Computed values

At the r²SCAN+rVV10 level, YZrSb [P4/nmm] shows a total spin magnetic moment with spin-orbit coupling of 0.51 μB per formula unit.
According to r2SCAN, LaNi₂RhGa₄ [R3̄m] has an unsigned quadrupole coupling constant (QCC) of Ni of 4.51 MHz, a Ni NQR frequency ν_NQR (highest line) of 2.25 MHz, a principal EFG component Vzz at the Rh site of -0.72 ×10²¹ V/m² and a Rh quadrupolar asymmetry parameter ηQ of 0.00.
According to r²SCAN+rVV10, C9H13N5S2 [P-1] has a volume per atom of 9.4 A^3/atom.
According to r2SCAN, Ba2MgAg7 [P-4m2] has a DOS at the Fermi level of 0.42 per eV per atom.
At the r2SCAN level, Gd3NbO7 [P-1] shows a G of 80.9 GPa, an elastic modulus of 208 GPa, a Poisson's ratio ν of 0.28, a density of 7.43 g/cm^3, a bulk modulus of 158 GPa and a universal elastic anisotropy index of 0.18.
According to r²SCAN+rVV10, Tl₅Po₂Cl [I4/mcm] has a hull distance of 0.0 meV/atom, a cohesive energy of 2.73 eV atom⁻¹, a density of 9.28 g/cm^3 and a formation energy per atom including spin-orbit coupling of -0.410 eV atom⁻¹.
According to r²SCAN+U, MgFeRhO₄ [P4₁22] has an electron occupation of the 3d subshell per iron atom of 5.6, an occupied Fe 3d band centre relative to the VBM of -6.73 eV, an electron occupation of the 4d subshell per rhodium atom of 7.3, an occupied Rh 4d band centre relative to the VBM of -2.28 eV, an electron occupation of the 2p subshell per oxygen atom of 5.2 and an occupied O 2p band centre relative to the VBM of -4.22 eV.
At the r2SCAN level, LaNi₂Ga₂ [P4/nmm] (remark: elastically unstable) shows a C11 of 170 GPa, a C12 of 61.2 GPa, a C13 of 90.8 GPa, a C33 of 137 GPa, a C44 of -0.9 GPa and a C66 of 0.4 GPa.
According to r2SCAN, Ba3Al2 [Cmmm] has a small-sphere absorption in water over the 400–700 nm range of 31 μm²/μm³ and a small-sphere absorption in water over the 700–1350 nm range of 8.5 μm²/μm³.
According to r²SCAN+rVV10, TlCeAuSe₃ [Cmcm] has a principal EFG component Vzz at the Tl site of -3.70 ×10²¹ V/m² and a Tl quadrupolar asymmetry parameter ηQ of 0.99.
At the r²SCAN+rVV10 level, InSn(BF4)F2 [C2] shows an electron effective mass at 4° from the c axis of 0.69 m_e, an electron effective mass me* along the b direction of 1.2 m_e and a me* at 4° from the (100) plane normal of 2.4 m_e.
According to r²SCAN+rVV10 shifted to the HSE06 gap, C₁₆H₁₆ClNO₄ [Cc] has a n(589 nm) at 13° from the a axis of 1.63, a refractive index (589 nm, 34° from c) of 1.84 and a RI at 589 nm (along b) of 1.95.
According to r2SCAN, Y₅Pt₆ [Cmmm] has a density of 11.1 g/cm^3.
At the r2SCAN level, the 193Ir Mössbauer parameters of TiIrZn₃ [P2₁/m] shows a chemical isomer shift of Ir relative to iridium metal of 1.00 mm/s.
According to r2SCAN, Pd₈PtAl₂ [C2/m] has a C46 of 8.5 GPa.
At the r²SCAN+rVV10 level, Tl₃Sr₂NpS₆ [C2/m] shows a conduction-band effective mass of 12.00 m_e.
At the r2SCAN level, Ga₄As₃N [P4̄3m] shows a principal EFG component Vzz at the Ga site of 0.47 ×10²¹ V/m², a Ga quadrupolar asymmetry parameter ηQ of 0.00, an unsigned quadrupole coupling constant (QCC) of Ga of 1.95 MHz, a Ga NQR frequency ν_NQR (highest line) of 0.975 MHz, a principal EFG component Vzz at the As site of -8.11 ×10²¹ V/m² and an As quadrupolar asymmetry parameter ηQ of 0.00.
According to r²SCAN+rVV10, Cs2CeU2Se6 [C2/m] has a m*_DOS (electrons) of 2.3 m_e, an effective conduction band density of states (300 K) of 8.8e+19 per cm³, an energy distance to the next-lowest conduction band with the same spin orientation of 0.63 eV, an energy of the opposite-spin conduction band minimum above the CBM of 1.03 eV, an effective mass of holes of 5.4 m_e and a density of states effective mass of holes of 6.0 m_e.
According to r²SCAN+U, Rb₂CdNiF₆ [Fm3̄m] has a maximum integrated spin magnetization within an atomic sphere of 1.75 Bohr magnetons.
At the r2SCAN level, clinosafflorite (CoAs₂) shows a C11 of 296 GPa, a C12 of 54.4 GPa, a C13 of 74.1 GPa, a C22 of 344 GPa, a C23 of 53.2 GPa and a C33 of 284 GPa.
According to r²SCAN+rVV10, La₄SiTe₃ [I4/mmm] has an Im ε_inter at ħω = 0.5 eV of 11, an Im ε_inter at ħω = 0.75 eV of 4.6, an Im ε_inter at ħω = 1 eV of 2.9, an Im ε_inter at ħω = 1.25 eV of 4.8, an Im ε_inter at ħω = 1.5 eV of 6.4 and an Im ε_inter at ħω = 2 eV of 6.9.
According to r2SCAN, Cs3NaSi4 [Cmcm] has an average Cs Bader charge of 0.71 e, an average Na Bader charge of 0.80 e and an average Si Bader charge of -0.74 e.
At the r2SCAN level, Nb5Si2P [I4/mcm] shows an electron occupation of the 4d subshell per niobium atom of 4.4, a barycentre of the filled part of the Nb 4d band referenced to the Fermi energy of -2.85 eV, an electron occupation of the 3p subshell per silicon atom of 2.8, a barycentre of the filled part of the Si 3p band referenced to the Fermi energy of -4.26 eV, an electron occupation of the 3p subshell per phosphorus atom of 3.5 and a barycentre of the filled part of the P 3p band referenced to the Fermi energy of -4.94 eV.
At the r2SCAN level, KBa₂AcF₈ [I4̄m2] shows a principal EFG component Vzz at the F site of 0.98 ×10²¹ V/m² and a F quadrupolar asymmetry parameter ηQ of 0.46.
According to r2SCAN, KTlCrO₄ [Cmcm] has an average K Bader charge of 0.89 e, an average Tl Bader charge of 0.87 e, an average Cr Bader charge of 2.15 e and an average O Bader charge of -0.98 e.
According to r2SCAN, CaLaPd₂Pt₆B₂ [P6/mmm] has an electron occupation of the 5d subshell per lanthanum atom of 2.0, a barycentre of the filled part of the La 5d band referenced to the Fermi energy of -4.04 eV, an electron occupation of the 4f subshell per lanthanum atom of 0.2, a barycentre of the filled part of the La 4f band referenced to the Fermi energy of -3.04 eV, an electron occupation of the 4d subshell per palladium atom of 9.4 and a barycentre of the filled part of the Pd 4d band referenced to the Fermi energy of -2.24 eV.
According to r²SCAN+rVV10, Cd(C₄H₃N₂Cl)₂(SCN)₂ [P1̄] has a volume per atom of 14.3 A^3/atom. Measurements on it find a volume of 15.03 Å³/atom (293 K, diffraction).
According to r2SCAN, VWFe₂ [P4/mmm] has a μ0M of 0.70 T and an electron spin polarisation at εF of 32 %.
At the r2SCAN level, AgScSe₂ [P2₁2₁2₁] shows a b-axis hole effective mass of 0.41 m_e, a c-axis hole effective mass of 0.69 m_e and a hole eff. mass (a direction) of 1.2 m_e.
At the r²SCAN + SOC level, CaS2O7 [P-1] shows a r2SCAN Eg w/ SOC of 6.53 eV.
At the r²SCAN+rVV10 level, Al₂Te₂BrCl [Cm] shows a K/μ of 1.71, a vl of 2.57 km/s, a shear wave velocity of 1.48 km/s, an average sound speed v_avg of 1.64 km/s, a θD of 154 K and a minimum lattice thermal conductivity κ_min of 0.31 W/(m·K).
According to HSE06, NiCo₅O₁₂ [P1̄] has a calculated VBM–CBM gap of 2.13 eV.